Calculated properties

SevenNet-l3i5 (machine-learned potential) predicts that face-centered cubic cobalt metal has a V/N of 10.9 Å³ per atom. Experiment gives Co (Fm-3m) a volume of 11.13 Å³/atom (291 K, diffraction).